Calculated properties

## BaSrNCl in R3m
DFT (PBEsol) results
frequency of the lowest Γ-point optical mode (negative values denote imaginary frequencies): 81.93 cm⁻¹

## HfSi₃O₈ in #10
rSCAN results
computed band gap: 2.38 eV

## CdPbO₂, atomically thin sheet, under an in-plane biaxial strain of +2%
MS2 results
computed Eg^dir: 3.044 eV

## Cr2AlC MAX phase in P63/mmc
DFT (PBEsol) results
enthalpy of formation: -0.23 eV atom⁻¹

## AgAu₂N in #123
SevenNet-l3i5 (machine-learned potential) results
enthalpy of formation: 0.74 eV atom⁻¹

## NbW in #156
r2SCAN meta-GGA results
computed band gap: 0.00 eV

## Pb3Ti2SnO9 in Pm, +2.25% biaxial strain in the (001) plane, other dimensions held
r²SCAN0 results
computed band gap: 4.51 eV

## TiNbSi₄ in #51, -1.5% (001) biaxial strain
DFT (PBEsol) results
D(E) averaged from about 0.4 eV below to about 0.4 eV above EF: 0.348 states/eV per atom
strain energy Es: 8.046 meV per atom
average in-plane stress (tensile positive): -6.101 GPa

## 6H-CdI2 in P-3m1, +3% biaxial strain in the (0001) plane, other dimensions held
PBE+D3(BJ) results
remark: without LO-TO splitting
top zone-centre optical mode: 135 cm⁻¹

## HfSiC₂ in #156
DFT-LDA results
me*: 0.56 mₑ

## TiVC in #156
RPBE results
D(E) averaged from about 0.2 eV below to about 0.2 eV above EF: 1.100 states/eV per atom
mean magnitude of the group velocity on the Fermi surface: 2.163 10⁵ m/s

## cesium aluminate (CsAlO₂) in #227
TPSS results
me*: 0.34 mₑ

## Fe₅CoNi₂B₈ in #6, +1% [100] uniaxial strain
DFT (PBEsol) results
D(E) averaged from about 0.4 eV below to about 0.4 eV above EF: 0.629 states/eV per atom
spin polarization near the Fermi level: -48.12 %
largest on-site spin moment: 1.032 Bohr magnetons
strain energy Es: 0.450 meV per atom
axial stress under uniaxial loading (tensile positive): 2.081 GPa

## ordered Hg₀.₇₅Zn₀.₂₅ in #221
DFT (PBE) results
D(E) averaged from about 0.2 eV below to about 0.2 eV above EF: 0.329 states/eV per atom

## HfPtS₄ in #10, +0.8% (100) biaxial strain
GLLB-SC results
computed Eg^dir: 1.439 eV

## FeAl in Pm-3m
DFT (PBEsol) results
volume per atom: 11.5 Å³ per atom
expt.: volume 12.32 Å³/atom (diffraction)

## NbMoN₂ in #187, under 10 GPa
DFT (PBEsol) results
remark: without LO-TO splitting
top zone-centre optical mode: 613 cm⁻¹

## Ba3Zr2O7 in I4/mmm
DFT (PBEsol) results
enthalpy of formation: -3.27 eV atom⁻¹

## Pd3Cd3P2 in Pm
PET-OMAD-S (machine-learned potential) results
frequency of the lowest Γ-point optical mode (negative values denote imaginary frequencies): 57.63 cm⁻¹

## Ti₂TaAg₃ in #123
DFT-LDA results
D(E) averaged from about 0.2 eV below to about 0.2 eV above EF: 0.999 states/eV per atom

## Cs₂CuInI₆ in #225, under 1 GPa
r2SCAN meta-GGA results
remark: without LO-TO splitting
top zone-centre optical mode: 133 cm⁻¹

## Pd₂CoNi in #187
SevenNet-0 (machine-learned potential) results
frequency of the lowest Γ-point optical mode (negative values denote imaginary frequencies): 57.35 cm⁻¹

## VReSe₄, atomically thin sheet, with the lattice vectors of VReS₄
r2SCAN meta-GGA results
computed band gap: 1.12 eV

## NbCoCu in #74, -1.6% (001) biaxial strain
DFT (PBEsol) results
D(E) averaged from about 0.2 eV below to about 0.2 eV above EF: 1.268 states/eV per atom
largest on-site spin moment: 0.006 Bohr magnetons
strain energy Es: 6.777 meV per atom
average in-plane stress (tensile positive): -5.415 GPa